Simulation summary

[r2SCAN meta-GGA] BaGa in P63/mmc, neutral Ga interstitial, 24-atom cell (remark: doubtful): density of states N(E) averaged over approximately E_F ± 0.4 eV = 0.721 states/eV per atom
[HSE06 hybrid DFT] Ba₅BiSn₂ in Fmmm: density of states N(E) averaged over approximately E_F ± 0.4 eV = 0.372 states/eV per atom
[HSE12s] Te₂Ti₃ in I4/mmm, neutral titanium vacancy (10-fold site), 45-atom host supercell: density of states N(E) averaged over approximately E_F ± 0.4 eV = 0.542 states/eV per atom
[MS-PBEl] F₆Fr₂Hg in Fm3̄m, neutral francium vacancy, 36-atom host supercell (remark: doubtful: the average over energy may be far from the value at the Fermi level itself, and can even change the other way): density of states N(E) averaged over approximately E_F ± 0.4 eV = 0.635 states/eV per atom
[DFT (PBEsol)] Au5Ag6Ga in C2/m: density of states N(E) averaged over approximately E_F ± 0.4 eV = 0.293 states/eV per atom
[DFT (PBEsol)] Ta3Pd2 in I4/mmm, neutral Pd vacancy, 25-atom cell: density of states N(E) averaged over approximately E_F ± 0.4 eV = 0.765 states/eV per atom
[r2SCAN meta-GGA] Mg3Y3RhCuZn in P3, Zr substituting for Y, 1 in 9: density of states N(E) averaged over approximately E_F ± 0.4 eV = 0.738 states/eV per atom
[DFT (PBEsol)] Cu₂MgSr in P6₃/mmc: density of states N(E) averaged over approximately E_F ± 0.4 eV = 0.463 states/eV per atom
[r2SCAN meta-GGA] SrMnAsO6 in P312, neutral O vacancy, 27-atom cell: density of states N(E) averaged over approximately E_F ± 0.4 eV = 0.048 states/eV per atom, spin polarisation of the electronic states near the Fermi level = 99.62 %, total magnetization of the cell = 8 Bohr magnetons, maximum site-projected spin moment = 2.591 Bohr magnetons
[SOGGA11] Ca₄PdPt₂ in R3̄m: density of states N(E) averaged over approximately E_F ± 0.4 eV = 0.355 states/eV per atom
[r2SCAN meta-GGA] GeHf in Fm3̄m, aluminum-for-germanium substitution, site fraction 1/16: density of states N(E) averaged over approximately E_F ± 0.4 eV = 0.241 states/eV per atom
[BEEF-vdW] LaTi2Ir2 in I4/mmm, neutral La vacancy, 25-atom cell: density of states N(E) averaged over approximately E_F ± 0.4 eV = 0.906 states/eV per atom
[r2SCAN meta-GGA] Al₂BaGe₂ in I4/mmm, tin-for-germanium substitution, site fraction 1/10: density of states N(E) averaged over approximately E_F ± 0.4 eV = 0.208 states/eV per atom
[GFN1-xTB (tight binding)] Ag₃Br₅ in C2/m: density of states N(E) averaged over approximately E_F ± 0.4 eV = 0.510 states/eV per atom
[r2SCAN meta-GGA] orthorhombic PtSi in Pnma, Pd substituting for Pt, 25% Pd: density of states N(E) averaged over approximately E_F ± 0.4 eV = 0.245 states/eV per atom
[HSE06 hybrid DFT] B₂CoMn in Pmc2₁, chromium-for-manganese substitution, with 25% chromium (remark: doubtful: the cell isn't fully relaxed): density of states N(E) averaged over approximately E_F ± 0.4 eV = 0.185 states/eV per atom, spin polarisation of the electronic states near the Fermi level = 17.89 %, total magnetization of the cell = 18.31 Bohr magnetons, maximum site-projected spin moment = 3.427 Bohr magnetons
[MS-B86bl] B₂In₃Rh₆Sn₂ in P6̄2m, neutral rhodium vacancy, 26-atom host supercell: density of states N(E) averaged over approximately E_F ± 0.4 eV = 0.361 states/eV per atom
[HSEsol] Al₂Au₃Ga in P2₁/m, neutral gold on the gallium site, 24-atom host supercell: density of states N(E) averaged over approximately E_F ± 0.4 eV = 0.244 states/eV per atom
[DFT (PBEsol)] Hg2PoTe in P4/mmm, As substituting for Po, 1 in 8: density of states N(E) averaged over approximately E_F ± 0.4 eV = 0.547 states/eV per atom
[r2SCAN meta-GGA] MoSi2-type Ti2Pd in I4/mmm, Rh substituting for Pd, 1 in 9: density of states N(E) averaged over approximately E_F ± 0.4 eV = 0.682 states/eV per atom
[DFT (PBEsol)] Ag₂AlY₃ in P4/mmm: density of states N(E) averaged over approximately E_F ± 0.4 eV = 0.767 states/eV per atom
[DFT-LDA] TiVSi4 in C2/m, neutral V vacancy, 36-atom cell: density of states N(E) averaged over approximately E_F ± 0.4 eV = 0.402 states/eV per atom
[DFT (PBEsol)] VCoPtPd in I-4m2, neutral Pt-on-Pd antisite, 32-atom cell (remark: doubtful): density of states N(E) averaged over approximately E_F ± 0.4 eV = 1.045 states/eV per atom, spin polarisation of the electronic states near the Fermi level = -36.45 %, total magnetization of the cell = 4.437 Bohr magnetons, maximum site-projected spin moment = 1.068 Bohr magnetons
[DFT (PBEsol)] Tl5AgO2S in P4/mmm: density of states N(E) averaged over approximately E_F ± 0.4 eV = 0.150 states/eV per atom
[r²SCAN+D3(BJ)+SOC] Rh₄Si₃Sr in P4/mmm, neutral silicon on the rhodium site, 32-atom host supercell: density of states N(E) averaged over approximately E_F ± 0.4 eV = 0.356 states/eV per atom
[WC] CoO₂Pt delafossite, nickel-for-cobalt substitution, with 14.3% nickel: density of states N(E) averaged over approximately E_F ± 0.4 eV = 0.377 states/eV per atom, spin polarisation of the electronic states near the Fermi level = 18.65 %, total magnetization of the cell = 1.375 Bohr magnetons, maximum site-projected spin moment = 1.011 Bohr magnetons
[DFT-LDA] AlCa₄Sn₃ in C2/c, scandium-for-calcium substitution, site fraction 1/16: density of states N(E) averaged over approximately E_F ± 0.4 eV = 0.349 states/eV per atom
[DFT (PBEsol)] Co₆IrTa in P4/mmm, neutral tantalum on the iridium site, 32-atom host supercell: density of states N(E) averaged over approximately E_F ± 0.4 eV = 1.299 states/eV per atom, spin polarisation of the electronic states near the Fermi level = 1.67 %, total magnetization of the cell = 11.45 Bohr magnetons, maximum site-projected spin moment = 0.738 Bohr magnetons
[r2SCAN meta-GGA] PdRh₄Sb₃Sr₂ in P4̄m2: density of states N(E) averaged over approximately E_F ± 0.4 eV = 0.697 states/eV per atom
[r²SCAN+rVV10] Ga₄Mn in Im3̄m: density of states N(E) averaged over approximately E_F ± 0.4 eV = 0.238 states/eV per atom, maximum site-projected spin moment = 1.898 Bohr magnetons; vs measured: ordered moment 0.8 μB (for Mn, at 1.5 K, by neutron powder diffraction, on a polycrystal)
[r²SCAN+rVV10] La5Si3O in P63/mcm: density of states N(E) averaged over approximately E_F ± 0.4 eV = 0.536 states/eV per atom
[PBEsol+SOC] RuRhNi2Al4 in P4/mmm, Co substituting for Ru, 1 in 4: density of states N(E) averaged over approximately E_F ± 0.4 eV = 0.483 states/eV per atom, maximum site-projected spin moment = 0.539 Bohr magnetons, maximum absolute site-resolved orbital moment m_orb = 0.024 Bohr magnetons